Calculated properties

- BaScIr6Si4 in P6/mmm, at p = 6 GPa: PET-OMat-S (machine-learned potential) volume 16 Å³/atom
- Sr2HfNbO6 in P4/mmm, at 5 GPa: PBEsol volume 13 Å³/atom
- YZrS2 in R-3m, at p = 12 GPa: PBEsol density of states within about 0.2 eV of the Fermi level 0.429 states/eV per atom, mean Fermi velocity 7.946 10⁵ m/s
- NbWCN in Pmma, -4.5% biaxial strain parallel to (001), zero out-of-plane strain: PBEsol calculated band gap 0.0 eV
- Pb3ZrTi2O9 in Pmm2: MACE-MPA-0 (machine-learned potential) (remark: doubtful: it relaxed to a cell whose proportions differ from the given one's by over 8%) energy of formation -2.5 eV/atom
- LiScF4 in R-3m: PBEsol (remark: doubtful) hole mass (harmonic mean over directions) 2.425 m_e
- orthorhombic tridymite (SiO2) in C222_1, +1.2% (001) biaxial strain: PBE (remark: without LO-TO splitting) top optical phonon 1221 cm-1; vs measured: unstrained SiO2 (P42/mnm): highest zone-centre phonon = 966.2 cm⁻¹ (Raman)
- CaSn2ZnS4 in P4mm: rev-vdW-DF2 density 4.253 g/cm³, mean distance to the nearest neighbour 2.621 Å, lattice constant a 4.861 Å, lattice constant c 7.784 Å, mean distance from the S site to its first shell of neighbours 2.640 Å
- Al3N2P in Imm2: PET-OMat-S (machine-learned potential) shear modulus (Hill average) 82.66 GPa, Young's modulus (Hill average) 206.5 GPa, Poisson's ratio (Hill average) 0.249, Vickers hardness (empirical estimate) 12.48 GPa, longitudinal speed of sound in a polycrystal 9.226 km/s, transverse speed of sound in a polycrystal 5.334 km/s
- CdZnO2 in Cmmm: PBE energy of formation -1.2 eV/atom
- Au4InGe in P-6m2, on the lattice of Li4InGe: BLYP calculated band gap 0.0 eV
- WVSe4 in P-6m2, under uniaxial strain of -2.25% in the [1-100] direction: PBE+D3(BJ) net moment 0.1 μB/atom
- WMoN2 in P-3m1: PBE lattice constant a 2.856 Å, lattice constant c 5.740 Å, density 12.61 g/cm³, mean distance to the nearest neighbour 2.184 Å
- alpha-cristobalite GeO2 in P4_12_12, +1.2% (001) biaxial strain: PBEsol lattice constant a 5.040 Å, lattice constant c 7.143 Å, density 3.830 g/cm³, mean distance to the nearest neighbour 1.752 Å, shortest distance from O to its first shell of neighbours 1.752 Å, longest distance from O to its first shell of neighbours 1.756 Å; vs measured: unstrained GeO2 (amorphous): density = 3.63 g/cm³ (290 K); unstrained GeO2 (α-cristobalite type, P41212): a = 4.99, c = 7.06 Å
- trigonal Te: PBE+D3(BJ) lattice constant a 4.298 Å, lattice constant c 5.958 Å, density 6.670 g/cm³; vs measured: a = 4.45, c = 5.92 Å (hexagonal), density = 6.24 g/cm³ (hexagonal (trigonal symmetry), 298 K)
- rocksalt ZrC: PBEsol density of states within about 0.2 eV of the Fermi level 0.153 states/eV per atom, mean Fermi velocity 5.603 10⁵ m/s
- NbTaTi6Si8 in Pmm2: SevenNet-l3i5 (machine-learned potential) energy of formation -0.5 eV/atom
- lonsdaleite Si: PBEsol (remark: doubtful) static permittivity 13; vs measured: Si (Fd-3m): static permittivity = 11.9 (bulk)
- perovskite CsCaF3, [110]–[001] shear strain: +3.38%: SevenNet-0 (machine-learned potential) energy relative to the unstrained cell 1.588 meV/atom, shear stress 0.783 GPa
- LaPbAlSnO6 in F-43m: LDA mean electron mass 0.67 m_e
- BaPbZr2O6 in Pmm2: PBEsol (remark: without LO-TO splitting) top optical phonon 709 cm-1
- BaCuSF in P4/nmm, same cell size and shape as BaCuSeF: WC lowest optical phonon at the zone centre (negative if imaginary) 35.51 cm⁻¹
- Sn3ReS6Se2 in P3m1: PBE (remark: doubtful: it includes the strain energy of another functional's geometry) energy of formation -0.1 eV/atom
- In3Al2BN6 in P3m1: PET-OMAD-S (machine-learned potential) lowest optical phonon at the zone centre (negative if imaginary) -156.9 cm⁻¹